Calculated properties

crystal & space group & case & functional & remark & result & lab value \\
\hline
stannite Cu2ZnSiTe4 & I-42m & temperature: 300 & Boltzmann equation in r²SCAN & - & orientation-averaged phonon thermal conductivity at 300 K from r²SCAN Boltzmann transport calculations 8.41 W m-1 K-1; lattice thermal conductivity along the least conductive direction at 300 K (BTE, r2SCAN) 7.22 W m-1 K-1; lattice thermal conductivity anisotropy ratio κ_max/κ_min at 300 K (BTE, r2SCAN) 1.25; average phonon broadening relative to mode frequency at 300 K from the BTE with the r2SCAN functional 1.02 %; coherence fraction κ_C/(κ_P + κ_C) at 300 K from r2SCAN BTE calculations 1.16 % & - \\
AlTiSbO₆ & #102 & temperature: 300 & Boltzmann equation in r²SCAN & - & orientation-averaged phonon thermal conductivity at 300 K from r²SCAN Boltzmann transport calculations 15.56 W m-1 K-1; lowest directional κ_L at 300 K (r2SCAN) 15.1 W m-1 K-1; lattice thermal conductivity anisotropy ratio κ_max/κ_min at 300 K (BTE, r2SCAN) 1.08; average phonon broadening relative to mode frequency at 300 K from the BTE with the r2SCAN functional 1.32 %; coherence fraction κ_C/(κ_P + κ_C) at 300 K from r2SCAN BTE calculations 3.35 % & - \\
PdSnS & #198 & temperature: 300 & Boltzmann equation in r²SCAN+rVV10 & - & orientation-averaged phonon thermal conductivity at 300 K from r²SCAN Boltzmann transport calculations 14.29 W m-1 K-1; lattice thermal conductivity along the least conductive direction at 300 K (BTE, r2SCAN) 14.29 W m-1 K-1; lattice thermal conductivity anisotropy ratio κ_max/κ_min at 300 K (BTE, r2SCAN) 1.00; average phonon broadening relative to mode frequency at 300 K from the BTE with the r2SCAN functional 0.60 %; coherence fraction κ_C/(κ_P + κ_C) at 300 K from r2SCAN BTE calculations 1.00 % & - \\
dirhodium trioxide & #60 & temperature: 300, grain: 20 & Boltzmann equation in r²SCAN & - & orientation-averaged phonon thermal conductivity at 300 K from r²SCAN Boltzmann transport calculations 48.11 W m-1 K-1; lattice thermal conductivity along the least conductive direction at 300 K (BTE, r2SCAN) 43.62 W m-1 K-1; lattice thermal conductivity anisotropy ratio κ_max/κ_min at 300 K (BTE, r2SCAN) 1.17; average phonon broadening relative to mode frequency at 300 K from the BTE with the r2SCAN functional 0.39 %; coherence fraction κ_C/(κ_P + κ_C) at 300 K from r2SCAN BTE calculations 0.55 %; r2SCAN orientationally averaged lattice thermal conductivity κ_lat for 20 nm grains at 300 K 9.5 W m-1 K-1 & - \\
BeSiN2 & P-4m2 & temperature: 300, grain: 2 & Boltzmann equation in r²SCAN & - & orientation-averaged phonon thermal conductivity at 300 K from r²SCAN Boltzmann transport calculations 271.51 W m-1 K-1; lattice thermal conductivity along the least conductive direction at 300 K (BTE, r2SCAN) 173.10 W m-1 K-1; lattice thermal conductivity anisotropy ratio κ_max/κ_min at 300 K (BTE, r2SCAN) 1.85; average phonon broadening relative to mode frequency at 300 K from the BTE with the r2SCAN functional 0.13 %; coherence fraction κ_C/(κ_P + κ_C) at 300 K from r2SCAN BTE calculations 0.03 %; direction-averaged κ_L (r2SCAN, phonon BTE, 300 K, grain size 2 nm) 5.54 W m-1 K-1 & - \\
Ge2SiO6 & P42/mnm & temperature: 300, grain: 20 & Boltzmann equation in r²SCAN & - & orientation-averaged phonon thermal conductivity at 300 K from r²SCAN Boltzmann transport calculations 36.43 W m-1 K-1; lattice thermal conductivity along the least conductive direction at 300 K (BTE, r2SCAN) 33.65 W m-1 K-1; lattice thermal conductivity anisotropy ratio κ_max/κ_min at 300 K (BTE, r2SCAN) 1.25; average phonon broadening relative to mode frequency at 300 K from the BTE with the r2SCAN functional 0.73 %; coherence fraction κ_C/(κ_P + κ_C) at 300 K from r2SCAN BTE calculations 1.32 %; r2SCAN orientationally averaged lattice thermal conductivity κ_lat for 20 nm grains at 300 K 10.2 W m-1 K-1 & - \\
InGaS₂ & #62 & temperature: 300 & Boltzmann equation in r²SCAN+rVV10 & - & orientation-averaged phonon thermal conductivity at 300 K from r²SCAN Boltzmann transport calculations 5.92 W m-1 K-1; lattice thermal conductivity along the least conductive direction at 300 K (dispersion-corrected r2SCAN) 2.79 W m-1 K-1; lattice thermal conductivity anisotropy κ_max/κ_min at 300 K (dispersion-corrected r2SCAN) 3.6; average frequency-normalised phonon broadening at 300 K from r2SCAN including dispersion interactions 1.2 %; coherence fraction κ_C/(κ_P + κ_C) at 300 K from r2SCAN BTE calculations 2.00 % & - \\
NiGa₁₂O₁₉ & #148 & temperature: 300 & Boltzmann equation in r²SCAN & without scattering by spins & orientation-averaged phonon thermal conductivity at 300 K from r²SCAN Boltzmann transport calculations 7.60 W m-1 K-1; lowest directional κ_L at 300 K (r2SCAN) 7.30 W m-1 K-1; lattice thermal conductivity anisotropy ratio κ_max/κ_min at 300 K (BTE, r2SCAN) 1.11 & - \\
GaAlN2 & R3m & temperature: 300, grain: 20 & Boltzmann equation in r²SCAN & - & orientation-averaged phonon thermal conductivity at 300 K from r²SCAN Boltzmann transport calculations 125.44 W m-1 K-1; lattice thermal conductivity along the least conductive direction at 300 K (BTE, r2SCAN) 77.14 W m-1 K-1; lattice thermal conductivity anisotropy ratio κ_max/κ_min at 300 K (BTE, r2SCAN) 1.94; average phonon broadening relative to mode frequency at 300 K from the BTE with the r2SCAN functional 0.22 %; coherence fraction κ_C/(κ_P + κ_C) at 300 K from r2SCAN BTE calculations 1.11 %; r2SCAN orientationally averaged lattice thermal conductivity κ_lat for 20 nm grains at 300 K 18.0 W m-1 K-1 & - \\
VS & Pmmn & temperature: 300, grain: 20 & Boltzmann equation in r²SCAN & without scattering by spins & orientation-averaged phonon thermal conductivity at 300 K from r²SCAN Boltzmann transport calculations 19.51 W m-1 K-1; lattice thermal conductivity along the least conductive direction at 300 K (BTE, r2SCAN) 16.39 W m-1 K-1; lattice thermal conductivity anisotropy ratio κ_max/κ_min at 300 K (BTE, r2SCAN) 1.45; r2SCAN orientationally averaged lattice thermal conductivity κ_lat for 20 nm grains at 300 K 7.7 W m-1 K-1 & - \\
tritin tetraoxide & #135 & temperature: 300 & Boltzmann equation in r²SCAN & - & orientation-averaged phonon thermal conductivity at 300 K from r²SCAN Boltzmann transport calculations 7.11 W m-1 K-1; lattice thermal conductivity along the least conductive direction at 300 K (BTE, r2SCAN) 5.33 W m-1 K-1; lattice thermal conductivity anisotropy ratio κ_max/κ_min at 300 K (BTE, r2SCAN) 2.00; average phonon broadening relative to mode frequency at 300 K from the BTE with the r2SCAN functional 1.67 %; coherence fraction κ_C/(κ_P + κ_C) at 300 K from r2SCAN BTE calculations 4.29 % & - \\
RaPo & #225 & temperature: 300 & Boltzmann equation in r²SCAN+rVV10 & - & orientation-averaged phonon thermal conductivity at 300 K from r²SCAN Boltzmann transport calculations 5.97 W m-1 K-1; lattice thermal conductivity along the least conductive direction at 300 K (BTE, r2SCAN) 5.97 W m-1 K-1; lattice thermal conductivity anisotropy ratio κ_max/κ_min at 300 K (BTE, r2SCAN) 1.00; average phonon broadening relative to mode frequency at 300 K from the BTE with the r2SCAN functional 1.00 %; coherence fraction κ_C/(κ_P + κ_C) at 300 K from r2SCAN BTE calculations 1.00 % & - \\
BaCuScS₃ & #63 & - & Boltzmann equation in r²SCAN & - & orientation-averaged phonon thermal conductivity at 300 K from r²SCAN Boltzmann transport calculations 3.15 W m-1 K-1; lattice thermal conductivity along the least conductive direction at 300 K (BTE, r2SCAN) 2.37 W m-1 K-1; lattice thermal conductivity anisotropy ratio κ_max/κ_min at 300 K (BTE, r2SCAN) 1.82; average phonon broadening relative to mode frequency at 300 K from the BTE with the r2SCAN functional 2.18 %; coherence fraction κ_C/(κ_P + κ_C) at 300 K from r2SCAN BTE calculations 5.81 % & - \\
stishovite (SiO2) & P42/mnm & temperature: 300 & Boltzmann equation in r²SCAN & - & orientation-averaged phonon thermal conductivity at 300 K from r²SCAN Boltzmann transport calculations 83.96 W m-1 K-1; lowest directional κ_L at 300 K (r2SCAN) 66.2 W m-1 K-1; lattice thermal conductivity anisotropy ratio κ_max/κ_min at 300 K (BTE, r2SCAN) 1.81; average phonon broadening relative to mode frequency at 300 K from the BTE with the r2SCAN functional 0.46 %; coherence fraction κ_C/(κ_P + κ_C) at 300 K from r2SCAN BTE calculations 0.42 % & thermal conductivity = 80 W/(m K) (single crystal, 295 K, time-domain thermoreflectance) \\
Ba₁₁Cd₆Sb₁₂ & #12 & temperature: 300 & Boltzmann equation in r²SCAN+rVV10 & - & orientation-averaged phonon thermal conductivity at 300 K from r²SCAN Boltzmann transport calculations 0.61 W m-1 K-1; lattice thermal conductivity along the least conductive direction at 300 K (BTE, r2SCAN) 0.44 W m-1 K-1; lattice thermal conductivity anisotropy ratio κ_max/κ_min at 300 K (BTE, r2SCAN) 2.04; average frequency-normalised phonon broadening at 300 K from r2SCAN including dispersion interactions 2.9 % & - \\
TmHS & #187 & temperature: 300 & Boltzmann equation in r²SCAN & - & orientation-averaged phonon thermal conductivity at 300 K from r²SCAN Boltzmann transport calculations 24.34 W m-1 K-1; lowest directional κ_L at 300 K (r2SCAN) 22.4 W m-1 K-1; lattice thermal conductivity anisotropy ratio κ_max/κ_min at 300 K (BTE, r2SCAN) 1.13; average phonon broadening relative to mode frequency at 300 K from the BTE with the r2SCAN functional 0.45 %; coherence fraction κ_C/(κ_P + κ_C) at 300 K from r2SCAN BTE calculations 0.07 % & - \\
Al₆TeO₁₂ & #148 & temperature: 300 & Boltzmann equation in r²SCAN & - & orientation-averaged phonon thermal conductivity at 300 K from r²SCAN Boltzmann transport calculations 21.87 W m-1 K-1; lowest directional κ_L at 300 K (r2SCAN) 21.0 W m-1 K-1; lattice thermal conductivity anisotropy ratio κ_max/κ_min at 300 K (BTE, r2SCAN) 1.12; average phonon broadening relative to mode frequency at 300 K from the BTE with the r2SCAN functional 0.68 %; coherence fraction κ_C/(κ_P + κ_C) at 300 K from r2SCAN BTE calculations 2.63 % & - \\
alpha-PbO2-type germanium(IV) oxide & - & temperature: 300, grain: 20 & Boltzmann equation in r²SCAN & - & orientation-averaged phonon thermal conductivity at 300 K from r²SCAN Boltzmann transport calculations 28.91 W m-1 K-1; lattice thermal conductivity along the least conductive direction at 300 K (BTE, r2SCAN) 25.15 W m-1 K-1; lattice thermal conductivity anisotropy ratio κ_max/κ_min at 300 K (BTE, r2SCAN) 1.24; average phonon broadening relative to mode frequency at 300 K from the BTE with the r2SCAN functional 0.86 %; coherence fraction κ_C/(κ_P + κ_C) at 300 K from r2SCAN BTE calculations 1.42 %; r2SCAN orientationally averaged lattice thermal conductivity κ_lat for 20 nm grains at 300 K 9.1 W m-1 K-1 & GeO2 (P42/mnm): thermal conductivity = 52.9 W/(m K) (film, 1100 nm, along c, 300 K, time-domain thermoreflectance) \\
boron monoselenide & #166 & temperature: 300 & Boltzmann equation in r²SCAN+rVV10 & - & orientation-averaged phonon thermal conductivity at 300 K from r²SCAN Boltzmann transport calculations 78.07 W m-1 K-1; average frequency-normalised phonon broadening at 300 K from r2SCAN including dispersion interactions 0.1 %; coherence fraction κ_C/(κ_P + κ_C) at 300 K from r2SCAN BTE calculations 0.10 % & - \\
Na₃TaNb₂O₆ & #194 & temperature: 300 & Boltzmann equation in r²SCAN & - & orientation-averaged phonon thermal conductivity at 300 K from r²SCAN Boltzmann transport calculations 28.13 W m-1 K-1; r2SCAN average phonon linewidth-to-frequency ratio at 300 K 0.9 %; coherence fraction κ_C/(κ_P + κ_C) at 300 K from r2SCAN BTE calculations 0.85 % & - \\
CdSb2I2 & R-3m & temperature: 300 & Boltzmann equation in r²SCAN+D4 & - & orientation-averaged phonon thermal conductivity at 300 K from r²SCAN Boltzmann transport calculations 1.84 W m-1 K-1; lattice thermal conductivity along the least conductive direction at 300 K (BTE, r2SCAN) 0.14 W m-1 K-1; lattice thermal conductivity anisotropy ratio κ_max/κ_min at 300 K (BTE, r2SCAN) 19.38; average phonon broadening relative to mode frequency at 300 K from the BTE with the r2SCAN functional 4.20 %; coherence fraction κ_C/(κ_P + κ_C) at 300 K from r2SCAN BTE calculations 3.00 % & - \\
ZnCo2Se4 & Fd-3m & temperature: 300 & Boltzmann equation in r²SCAN+rVV10 & - & orientation-averaged phonon thermal conductivity at 300 K from r²SCAN Boltzmann transport calculations 15.23 W m-1 K-1; lattice thermal conductivity along the least conductive direction at 300 K (BTE, r2SCAN) 15.23 W m-1 K-1; lattice thermal conductivity anisotropy ratio κ_max/κ_min at 300 K (BTE, r2SCAN) 1.00; average phonon broadening relative to mode frequency at 300 K from the BTE with the r2SCAN functional 0.60 %; coherence fraction κ_C/(κ_P + κ_C) at 300 K from r2SCAN BTE calculations 2.00 % & - \\
Ba₃CaCe₃ThAs₈ & #166 & temperature: 300 & Boltzmann equation in r²SCAN+rVV10 & - & orientation-averaged phonon thermal conductivity at 300 K from r²SCAN Boltzmann transport calculations 4.49 W m-1 K-1; lattice thermal conductivity along the least conductive direction at 300 K (BTE, r2SCAN) 4.08 W m-1 K-1; lattice thermal conductivity anisotropy ratio κ_max/κ_min at 300 K (BTE, r2SCAN) 1.30; average phonon broadening relative to mode frequency at 300 K from the BTE with the r2SCAN functional 0.76 %; coherence fraction κ_C/(κ_P + κ_C) at 300 K from r2SCAN BTE calculations 3.97 % & - \\
Mo₂CF₂ & #164 & temperature: 300 & Boltzmann equation in r²SCAN+D4 & without scattering by spins & orientation-averaged phonon thermal conductivity at 300 K from r²SCAN Boltzmann transport calculations 10.65 W m-1 K-1; lattice thermal conductivity along the least conductive direction at 300 K (dispersion-corrected r2SCAN) 2.90 W m-1 K-1; lattice thermal conductivity anisotropy ratio κ_max/κ_min at 300 K (BTE, r2SCAN) 5.01 & - \\
Zn₂Pt₂SnO₈ & #58 & temperature: 300 & Boltzmann equation in r²SCAN & - & orientation-averaged phonon thermal conductivity at 300 K from r²SCAN Boltzmann transport calculations 18.99 W m-1 K-1; lowest directional κ_L at 300 K (r2SCAN) 6.14 W m-1 K-1; ratio of the largest to the smallest principal lattice thermal conductivity at 300 K calculated with r2SCAN 6.4; r2SCAN average phonon linewidth-to-frequency ratio at 300 K 0.9 %; coherence fraction κ_C/(κ_P + κ_C) at 300 K from r2SCAN BTE calculations 1.38 % & - \\
Ge₄TeO₁₁ & #2 & temperature: 300 & Boltzmann equation in r²SCAN & - & orientation-averaged phonon thermal conductivity at 300 K from r²SCAN Boltzmann transport calculations 12.75 W m-1 K-1; lowest directional κ_L at 300 K (r2SCAN) 10.5 W m-1 K-1; lattice thermal conductivity anisotropy ratio κ_max/κ_min at 300 K (BTE, r2SCAN) 1.44; average phonon broadening relative to mode frequency at 300 K from the BTE with the r2SCAN functional 1.08 %; coherence fraction κ_C/(κ_P + κ_C) at 300 K from r2SCAN BTE calculations 4.87 % & - \\
delafossite CuAlO2 & R-3m & temperature: 300 & Boltzmann equation in r²SCAN & - & orientation-averaged phonon thermal conductivity at 300 K from r²SCAN Boltzmann transport calculations 62.10 W m-1 K-1; average phonon broadening relative to mode frequency at 300 K from the BTE with the r2SCAN functional 1.83 %; coherence fraction κ_C/(κ_P + κ_C) at 300 K from r2SCAN BTE calculations 0.25 % & thermal conductivity = 3.5 W/(m K) (delafossite, 298 K) \\
RbGaP₂ & #4 & temperature: 300 & Boltzmann equation in r²SCAN & - & orientation-averaged phonon thermal conductivity at 300 K from r²SCAN Boltzmann transport calculations 2.20 W m-1 K-1; lattice thermal conductivity along the least conductive direction at 300 K (BTE, r2SCAN) 1.22 W m-1 K-1; lattice thermal conductivity anisotropy ratio κ_max/κ_min at 300 K (BTE, r2SCAN) 2.21; average phonon broadening relative to mode frequency at 300 K from the BTE with the r2SCAN functional 1.31 %; coherence fraction κ_C/(κ_P + κ_C) at 300 K from r2SCAN BTE calculations 2.29 % & - \\
Be₃WN₄ & #31 & temperature: 300 & Boltzmann equation in r²SCAN & - & orientation-averaged phonon thermal conductivity at 300 K from r²SCAN Boltzmann transport calculations 30.75 W m-1 K-1; lowest directional κ_L at 300 K (r2SCAN) 26.0 W m-1 K-1; lattice thermal conductivity anisotropy ratio κ_max/κ_min at 300 K (BTE, r2SCAN) 1.26; average phonon broadening relative to mode frequency at 300 K from the BTE with the r2SCAN functional 0.55 %; coherence fraction κ_C/(κ_P + κ_C) at 300 K from r2SCAN BTE calculations 0.83 % & - \\
tetragonal lanthanum orthovanadate & - & temperature: 300 & Boltzmann equation in r²SCAN & - & orientation-averaged phonon thermal conductivity at 300 K from r²SCAN Boltzmann transport calculations 8.09 W m-1 K-1; lattice thermal conductivity along the least conductive direction at 300 K (BTE, r2SCAN) 7.10 W m-1 K-1; lattice thermal conductivity anisotropy ratio κ_max/κ_min at 300 K (BTE, r2SCAN) 1.42; average phonon broadening relative to mode frequency at 300 K from the BTE with the r2SCAN functional 1.83 %; coherence fraction κ_C/(κ_P + κ_C) at 300 K from r2SCAN BTE calculations 3.58 % & - \\
yttrium oxyorthogermanate & #62 & temperature: 300 & Boltzmann equation in r²SCAN & - & orientation-averaged phonon thermal conductivity at 300 K from r²SCAN Boltzmann transport calculations 8.61 W m-1 K-1; lowest directional κ_L at 300 K (r2SCAN) 6.90 W m-1 K-1; lattice thermal conductivity anisotropy ratio κ_max/κ_min at 300 K (BTE, r2SCAN) 1.73; average phonon broadening relative to mode frequency at 300 K from the BTE with the r2SCAN functional 2.04 %; coherence fraction κ_C/(κ_P + κ_C) at 300 K from r2SCAN BTE calculations 6.10 % & - \\
CuAu₂TaTe₄ & #111 & temperature: 300 & Boltzmann equation in r²SCAN & - & orientation-averaged phonon thermal conductivity at 300 K from r²SCAN Boltzmann transport calculations 2.21 W m-1 K-1; lattice thermal conductivity along the least conductive direction at 300 K (BTE, r2SCAN) 2.15 W m-1 K-1; lattice thermal conductivity anisotropy ratio κ_max/κ_min at 300 K (BTE, r2SCAN) 1.08; average phonon broadening relative to mode frequency at 300 K from the BTE with the r2SCAN functional 2.75 %; coherence fraction κ_C/(κ_P + κ_C) at 300 K from r2SCAN BTE calculations 1.60 % & - \\